DFT results

tetragonal Ca3BN3 (P4/mmm, No. 123), (110) surface plane, thickness t = 7.5 Å by GGA-PBE => electron affinity 1.41 eV
trigonal ZnCdSeTe (P3m1, No. 156), (11-20) surface plane, thickness t = 6.4 Å by LAK => electron affinity 3.44 eV
Au2S3 (Fdd2), (010) surface, 3.5 Å film by PBE+D4 => electron affinity 3.76 eV
orthorhombic GeS (Pnma, No. 62), isolated sheet, 3-layer by HSE06@PBE => electron affinity 3.26 eV; vs observed: GeS (Pnma): electron affinity = 4.11 eV (photoemission ionisation energy minus band gap)